Simulation summary

Calculations on monoclinic La₂TeO₆ (P2₁, monoclinic) with r2SCAN meta-GGA yield a depth of the self-trapped electron's level of 3.03 eV, an electron self-trapping energy of 1.22 eV and a self-trapping energy of an electron on a metal or metalloid of 1.22 eV. With r2SCAN meta-GGA, we obtain for rhombohedral LiSc₆RhBr₁₂ (R3̄, rhombohedral) a density of 4.11 g/cm³, an energy above competing phases of -3 meV/atom and a cohesive energy of 4.11 eV/atom. With r2SCAN meta-GGA, we obtain for monoclinic YbV₃₁C₃₁H (C2/m, monoclinic) a magnetic moment of 0.00 μB per atom. With r2SCAN meta-GGA, we obtain for monoclinic TaMo₅N₉(136̄) (Cm, monoclinic) a surface energy of 2.26 J/m². With r2SCAN+rVV10, we obtain for hexagonal CsSc₃O₅ (P6̄m2, hexagonal) a volume of 13.9 Å³ per atom. Calculations on tetragonal NaAlSe₂(101) (I4̄2d, tetragonal) with r2SCAN meta-GGA yield a surface energy of 0.46 J/m². Calculations on tetragonal SrAgSF (P4/nmm, tetragonal) with r2SCAN+rVV10 yield a density of 5.53 g/cm³, an energy above competing phases of -27 meV/atom and a cohesive energy of 4.55 eV/atom. With the study of doping limits (r2SCAN, against HSE06's band edges), we obtain for orthorhombic CdSiN₂ (Pna2₁, orthorhombic) a p-type doping limit above the valence-band top of 0.30 eV, a n-type doping limit below the conduction-band bottom of -0.07 eV and a higher doping limit of 0.30 eV. As measured, ZnS (P63mc) has a volume of 19.81 Å³/atom (diffraction). With r2SCAN+rVV10, we obtain for wurtzite ZnS (P6₃mc, hexagonal) a volume of 19.4 Å³ per atom. Calculations on monoclinic Zr₂₈Ti₈CoIn₈Pb₈C₂₀Bi₃(001) (Cm, monoclinic) (slab: large) with learned potential, on a structure that it relaxed and DFT didn't yield an adsorption energy of H by a learned potential, on a structure that it relaxed and DFT didn't of -0.47 eV, an adsorption energy of OH by a learned potential, on a structure that it relaxed and DFT didn't of -1.41 eV and an adsorption energy of H less that of OH by a learned potential, on a structure that it relaxed and DFT didn't of 0.94 eV. With r2SCAN meta-GGA, we obtain for tetragonal TaMo₂Ga₂B₄ (P4₂/mmc, tetragonal) a density of 9.53 g/cm³, an energy above competing phases of 34 meV/atom, a cohesive energy of 5.98 eV/atom and a states at Fermi level of 0.22 per eV per atom. With r2SCAN meta-GGA, we obtain for tetragonal TlAlAs₂(101) (I4̄2d, tetragonal) a surface energy of 0.57 J/m². With r2SCAN meta-GGA, we obtain for rhombohedral CoMnScSbO₆ (R3, rhombohedral) a density of 5.54 g/cm³, an energy above competing phases of 63 meV/atom and a cohesive energy of 5.30 eV/atom. With r2SCAN meta-GGA, we obtain for orthorhombic SrNb₂O₄ (Pmmn, orthorhombic) a formation energy of -2.89 eV per atom. Calculations on a H interstitial in hexagonal LaRh₆As₄ (P6̄m2, hexagonal) with r2SCAN meta-GGA yield a binding energy of one added H atom of -0.68 eV, a volume that one added H atom takes up of 7.6 Å³ and a change of the cell's net moment with one H atom added of 0.00 μB. Calculations on Pd3GeSi2 (P21/c) with r2SCAN meta-GGA yield a density of 8.14 g/cm³, an energy above competing phases of 30 meV/atom, a cohesive energy of 4.73 eV/atom and a states at Fermi level of 0.25 per eV per atom. Calculations on Ca on La's site in Ba3La4O9 (R3) with r2SCAN, against HSE06's band edges yield a defect's donor level, below the conduction-band bottom of 3.64 eV, a defect's deepest level, from the nearer band edge of 0.73 eV and a defect's acceptor level, above the valence-band top of 0.73 eV. Calculations on hexagonal Hf₆Pb₃C₄ (P6₃/mmc, hexagonal) with r2SCAN meta-GGA yield a volume of 17.7 Å³ per atom. Measurements on Bi2O3 (phase not stated) find a band gap of 2.8 eV (300 K, direct). With HSE06 hybrid DFT, we obtain for Bi2O3 (R-3c) a calculated band gap of 3.26 eV. Calculations on monoclinic PdRuTe₄(100) (P2₁/c, monoclinic) (sites: 2) with RPA, on RPBE's structures yield an adsorption energy of CO in the RPA of -1.45 eV. Calculations on Heusler Cu2TiIn (Fm-3m) with HSE06 hybrid DFT yield a magnetic moment of 0.04 μB per atom. With HSE06 hybrid DFT, we obtain for rhombohedral Cs₄NaSnWO₃F₉ (R3m, rhombohedral) a calculated least direct gap of 5.24 eV and a calculated band gap with spin-orbit coupling of 5.24 eV. With HSE06 hybrid DFT, we obtain for a neutral vacant O site in monoclinic TiGe₂O₆ (C2, monoclinic) (at the O-rich extreme) a formation energy of 3.24 eV. Calculations on cubic VBO₄ (P4̄3n, cubic) with r2SCAN+U yield a bulk modulus of 14 GPa.